We ran PBE+D3(BJ) on ZrSnS2Se2 [Pm] and found that its cell volume per atom is 23.9 Å³/atom.
When orthorhombic Al2B2PN3 [Imm2, No. 44] is calculated with PBE+D3(BJ), the cell volume per atom is 11.6 Å³/atom.
We ran DFT (PBE) on β-nickel monohydride and found that its cell volume per atom is 6.4 Å³/atom.
We ran DFT (PBEsol) on Ag2S [Cmcm] and found that its cell volume per atom is 19.3 Å³/atom. As measured, Ag2S (P21/c) has a volume of 18.95 Å³/atom (diffraction).
We ran DFT (PBE) on monoclinic YAl3O6 [Cm, No. 8] and found that its cell volume per atom is 11.3 Å³/atom.
When CdI2-type magnesium diiodide is calculated with PBE+D3(BJ), the cell volume per atom is 33.5 Å³/atom. Experimentally, it has a volume of 34.18 Å³/atom (150 K, diffraction).
When Al2AsP [P4/mmm] is calculated with DFT (PBE), the cell volume per atom is 17.5 Å³/atom.
When HfTaC2 [R-3m] is calculated with DFT (PBE), the cell volume per atom is 11.8 Å³/atom.